Simulation summary

With r2SCAN+U, we obtain for rhombohedral Li3V2(PO4)3 a calculated minimum vertical gap between the valence and conduction bands of 1.39 eV.
Calculations on CuAl2SbTe2 (I-4m2, No. 119) with r2SCAN yield a magnetic moment of 0.00 μ_B/atom.
Calculations on CrTeI (I41md, No. 109) (transition: Curie) with r2SCAN+rVV10 fit to orders, Monte Carlo yield a Curie point from a fit to magnetic orderings of 278 K.
With r2SCAN, we obtain for Mg2AgGe (Fm-3m, No. 225) a solar absorptance αs (flat surface) of 26 %, a localised surface plasmon Q factor (−ε1/ε2) for 250 nm light of 1.67, a reflectance R at λ = 250 nm of 70 % and a luminous transmittance in daylight (10 nm film) of 19 %.
Calculations on K2TlSbS3 (Cm, No. 8) with r2SCAN+rVV10 yield a heat of formation of -0.89 eV per atom.
Calculations on Ti2CN (P63/mmc) with r2SCAN yield a heat of formation of -1.38 eV per atom.
With r2SCAN+D4, we obtain for ThPI (Pmmn, No. 59) an electron DOS mass of 4.03 mₑ, a smallest splitting between the lowest and next conduction bands near the conduction band minimum of 0.15 eV, a lightest principal electron mass of 0.59 mₑ, a CB to CB+1 separation ΔE at the CBM k-point of 0.22 eV, a DOS effective mass md* for holes of 1.01 mₑ and a minimum splitting between the top two valence bands near the VBM of 0.74 eV.
Calculations on Hf2TaTc2Ir (P4/mmm, No. 123) with PBEsol yield an electrical resistivity of a square nanowire 8 nm wide at 300 K of 25.4 micro-ohm cm.
With r2SCAN, we obtain for CuS (F-43m) a minimum plasma energy over polarizations of 5.86 eV, a solar absorptance αs (flat surface) of 24 % and a luminous transmittance in daylight (200 nm film) of 1 %.
With r2SCAN, we obtain for BaAg2S2 (P-3m1, No. 164) a calculated density of 5.75 g/cm3, an energy relative to competing phases of 19 meV/atom and a cohesive energy (E_coh) of 3.79 eV per atom.
With r2SCAN, we obtain for TlAg2RhF6 (R-3, No. 148) a volume per atom of 15.6 Å3/atom.
With r2SCAN, we obtain for RbLu2F7 (Cmmm, No. 65) (remark: without LO-TO splitting) a top zone-centre optical mode of 464 cm^-1.
With r2SCAN, we obtain for ZrMoB2 (Amm2, No. 38) a volume per atom of 11.7 Å3/atom.
With PBEsol, we obtain for LiMgGa (P3m1, No. 156) a volume per atom of 17.4 Å3/atom.
Calculations on Li2ZnMo2N4 (R-3m, No. 166) (temperature: 300) with r2SCAN yield a lattice thermal conductivity κL in the c direction at 300 K from the phonon BTE with the r2SCAN functional of 3.23 W/(m·K).
With r2SCAN, we obtain for ordered Sr0.5Ca0.5PdH2 (P4/mmm, No. 123) a volume per atom of 12.8 Å3/atom.
With r2SCAN, we obtain for Cu2CdTiTe4 (P-42m, No. 111) a calculated density of 5.62 g/cm3, an energy relative to competing phases of 3 meV/atom and a cohesive energy (E_coh) of 3.33 eV per atom.
With PBEsol, we obtain for Li3AlF6 (C2, No. 5) a calculated Eg of 8.12 eV.
With HSE06, we obtain for NaBiF4 (R-3m, No. 166) a calculated minimum vertical gap between the valence and conduction bands of 5.96 eV.
With HSE06, we obtain for KZnP (P-6m2, No. 187) a calculated Eg of 1.57 eV.
With r2SCAN, harmonic, we obtain for Ti5ON4 (R-3m, No. 166) a lowest Γ-point optical phonon frequency (r2SCAN, negative if imaginary) of 129 cm^-1, a r2SCAN frequency of the highest-lying Γ phonon before the LO-TO correction of 594 cm^-1, a r2SCAN minimum phonon frequency ω_min over cell-doubling modes (< 0 if imaginary) of 42 cm^-1, a largest-magnitude imaginary frequency in the r2SCAN phonon spectrum (shown as negative, 0 if none) of 0 cm^-1, a maximum phonon energy ħω_max (r²SCAN) of 606 cm^-1 and a r2SCAN phonon frequency averaged over all modes of 370 cm^-1.
With optB86b-vdW, we obtain for OsOBr2 (Immm, No. 71) (remark: the magnetic order is undecided) a maximum on-site magnetic moment of 0.16 Bohr magnetons, a magnetisation μ0M of 0.00 T, a spin polarization ratio at the Fermi energy (absolute value) of 0.0 % and a min(E_non-FM) − EFM of -3 meV per magnetic atom.
With HSE06, we obtain for RbBiNb2O7 (Pmc21, No. 26) a clamped-ion dielectric permittivity ε(∞) of 4.08, a lowest zone-center optical phonon frequency of 40 cm^-1 and a frequency of the highest optical mode at the Γ point (LO–TO splitting included) of 976 cm^-1.
In experiments on WOBr3 (phase not stated), the density is 5.87 g/cm³. With r2SCAN, we obtain for WOBr3 (C2/m) (no spin) a calculated density of 5.41 g/cm3 and a cohesive energy (E_coh) of 4.06 eV per atom.
With r2SCAN+rVV10, we obtain for BaPoO3 (R-3c, No. 167) a heat of formation of -2.03 eV per atom.
Calculations on Li2Mg4O5 (P-3m1, No. 164) with HSE06 yield a calculated minimum vertical gap between the valence and conduction bands of 6.57 eV, a calculated density of 3.26 g/cm3 and an energy relative to competing phases of 19 meV/atom.
With r2SCAN+rVV10, we obtain for VO2(ClO2) (P21, No. 4) a calculated minimum vertical gap between the valence and conduction bands of 1.69 eV.
Calculations on BaMn2BiSb (Cmcm, No. 63) with r2SCAN yield a calculated Eg of 0.53 eV.
With HSE06, we obtain for ordered Hg0.5Cd0.5S (Ibam, No. 72) a calculated Eg of 2.85 eV.
Calculations on NaPdGa (Pnma) with r2SCAN yield a solar absorptance αs (flat surface) of 31 %, a localised surface plasmon Q factor (−ε1/ε2) for 633 nm light of 1.00, a reflectance R at λ = 633 nm of 71 % and a luminous transmittance in daylight (10 nm film) of 35 %.
With the Hubbard-I limit (on PBEsol, with multiplets scaled to measurement), we obtain for PrRh3B2 (P6/mmm, No. 191) a f-ion valence in the Hubbard-I approximation of 3 and a Hubbard-I charge-transfer energy ΔCT (filled bands → f shell) of 2.8 eV.
With r2SCAN+rVV10, we obtain for BaMgAs2O7 (P-1, No. 2) a calculated density of 4.86 g/cm3, an energy relative to competing phases of 7 meV/atom and a cohesive energy (E_coh) of 4.96 eV per atom.